Computed values

[r²SCAN] Mg₂Cd₂Zn₂SO₅ [No. 5]: heat of formation = -1.7 eV atom⁻¹
[PBEsol] Cu₂GeSe₃ [No. 157]: heat of formation = -0.2 eV atom⁻¹ [expt.: Cu2GeSe3 (Cc): formation enthalpy -170 kJ/mol (at 298 K, by electromotive force measurements)]
[HSE06] NaLi3Cl2I2 [C2] (remark: doubtful: it includes the strain energy of another functional's geometry): heat of formation = -1.7 eV atom⁻¹
[vdW-DF-cx] Cd₅SSe₃Te [No. 107]: heat of formation = -0.5 eV atom⁻¹